Computed values

Zn2GeTe4 (space group I-42m, No. 121), -0.75% [100] uniaxial strain by PBEsol → computed smallest direct gap 0.655 eV
Cu4Zn2SiGeSe5S3 (space group P1, No. 1) by HSE06 → mean distance from Ge to its 4 nearest neighbours 2.338 Å
TiCo3Zn2 (space group P4/mmm, No. 123) by PET-OMat-S (machine-learned potential) (remark: without LO-TO splitting) → top optical phonon 292 cm⁻¹
TiHf2B6 (space group P6/mmm, No. 191) by PET-OMat-S (machine-learned potential) → lowest optical phonon at the zone centre (negative if imaginary) 186.4 cm⁻¹
YLu3S8 (space group P1, No. 1) by PET-OMat-S (machine-learned potential) → volume 22.1 Å³ per atom
CsSnH (space group Ama2, No. 40) by AM05 → transverse speed of sound in a polycrystal 1.226 km/s, elastic Debye temperature 125.2 K
K3TaSeTe3 (space group R3m, No. 160), +2.4% [1-100] uniaxial strain by HSE06 (remark: without LO-TO splitting) → top optical phonon 285 cm⁻¹
L12 Ni3Sn, +0.8% [001] uniaxial strain by PBEsol → volume 12.5 Å³ per atom [experimental value: unstrained Ni3Sn (Pm-3m): volume 13.03 Å³/atom (diffraction)]
W3Ge2Si4 (space group C222, No. 21) by HSE06 → volume 13.8 Å³ per atom
Hf3SSe4Te (space group P3m1, No. 156) by rVV10 → elastic constant C33 42.82 GPa, elastic constant C44 10.81 GPa, Poisson's ratio (Hill average) 0.239
Ni6Zn2N (space group Fm-3m, No. 225) by HSE06 → lowest optical phonon at the zone centre (negative if imaginary) 116.7 cm⁻¹
orthorhombic Cu2GeSe3 (space group Imm2), -0.5% biaxial strain in the (010) plane by PET-OMat-S (machine-learned potential) → volume 22.2 Å³ per atom [experimental value: unstrained Cu2GeSe3 (Cc): volume 21.48 Å³/atom (293 K, diffraction)]
MgCdSi2P4 (space group I-4, No. 82), +2.4% biaxial strain parallel to (001) by PET-MAD-S 1.6 (machine-learned potential) (remark: without LO-TO splitting) → top optical phonon 460 cm⁻¹
CGe7 (space group Pmm2, No. 25) by GFN1-xTB (tight binding) (remark: without LO-TO splitting) → top optical phonon 438 cm⁻¹
ScNb2B6 (space group P6/mmm, No. 191) by HSEsol → density of states within about 0.2 eV of the Fermi level 0.175 states/eV per atom, shear modulus (Hill average) 255.4 GPa, Young's modulus (Hill average) 589.9 GPa, elastic constant C11 648.2 GPa, elastic constant C12 86.58 GPa, elastic constant C13 154.7 GPa
EuAgSeF (space group P4/nmm, No. 129), uniaxial [110] strain of +3%, laterally clamped by r2SCAN+SOC → net moment 1.74 μB per atom
Cd3Hg2Zn3S8 (space group P3m1, No. 156), -1% biaxial strain parallel to (0001) by r2SCAN+D4 → computed band gap 0.98 eV
K3AgCl4 (space group Cmmm) by PBEsol → energy of formation -1.57 eV per atom
LaSCl (space group Pnma) by r2SCAN → density 4.748 g/cm³, mean distance to the nearest neighbour 2.907 Å, lattice constant a 7.450 Å, lattice constant b 4.304 Å, lattice constant c 9.006 Å, mean distance from the S site to its 13 nearest neighbours 3.395 Å [experimental value: LaSCl (orthorhombic, α-CeSI type, Pbca): density 4.16 g/cm³ (X-ray density, X-ray powder diffraction)]
Mg2CdZnTe2Se2 (space group Pmm2, No. 25) by r2SCAN → mean electronic relative permittivity 5.757, long-wavelength refractive index (mean over directions) 2.399
Ag2PbSiS2Se2 (space group Fmm2) by SCAN → hole mass (harmonic mean over directions) 0.619 m_e
TmBi2O4I (space group P4/mmm, No. 123) by PBEsol → net moment 0.25 μB per atom
Sc2TeSe (space group P-6m2), +4.5% uniaxial strain along [0001], other dimensions held by PBEsol → density of states within about 0.2 eV of the Fermi level 0.858 states/eV per atom, mean Fermi velocity 2.833 10⁵ m/s, Drude plasma energy (mean over directions) 3.033 eV, Drude plasma energy (in the basal plane) 2.939 eV, Drude plasma energy (along c) 3.212 eV, resistivity times mean free path, ρλ (mean over directions) 18.21 10⁻¹⁶ Ω m²
TaVAl2 (space group P4/mmm) by RPA@r2SCAN → energy of formation -0.23 eV per atom